Simulation summary

At the r²SCANh level, Ta2Ca2O7 [#5] shows a calculated VBM–CBM gap of 4.70 eV.

According to PBE, inverse Heusler GaCoFe2 has a lattice parameter a of 5.731 angstrom.

According to PET-OMATPES (a learned potential that was trained on r²SCAN), at its own relaxed structure and not DFT's, Cr3Si-type AlMo3 has an enthalpy of formation of -0.24 eV per atom.

According to PBE+D3, CrC6O6 [#62] (remark: D3 may have made this false) has an enthalpy of formation of -0.76 eV per atom.

At the revPBE level, CdCl2-type NiI2 (remark: it relaxed far from the starting structure) shows a spin magnetic moment of Ni of 1.30 μB. As measured, it has an ordered moment of 1.6 μB (for Ni, at 4.2 K).

According to r²SCAN, double perovskite TaAlCa2O6 has a clamped-ion dielectric permittivity ε(∞) of 4.00.

At the PBEsol level, K2CdC4N4 [#227] shows a C33 of 21.6 GPa, a C44 of 2.9 GPa and a C66 of 2.9 GPa.

According to r²SCAN, FeLa4Sb2S10 [#57] has a calculated VBM–CBM gap of 0.39 eV. Experimentally, FeLa4Sb2S10 (phase not stated) has an optical gap of 1.0 eV.